Calculated properties

* LaScSb [#139]: DFT-PBEsol B0 67 GPa
* half-Heusler titanium nickel stannide: r2SCAN+rVV10 volume per atom 17.0 Å³/atom [experimental value: volume 17.44 Å³/atom (diffraction)]
* Zr5Sn3B [P63/mcm], (11-20) surface: DFT-r2SCAN surface formation energy 1.57 J/m²
* LaTaN3 [Cm]: DFT-r2SCAN B0 148 GPa
* MnPtZn2 [Pmmn], (012) surface: DFT-r2SCAN surface formation energy 1.37 J/m²
* NiRh₃Zn₄ [#123]: DFT-r2SCAN E_form -0.39 eV per atom
* InSbO4 [Cmmm]: r2SCAN+rVV10 crystal density 6.80 g/cm3, formation energy ΔEcp relative to the most competing phases 24 meV atom⁻¹, cohesive energy per atom 4.54 eV per atom [experimental value: InSbO4 (monoclinic): density 6.89 g/cm³]
* AgCuCdSiTeSe₃ [#1]: DFT-HSE06 computed energy gap 1.26 eV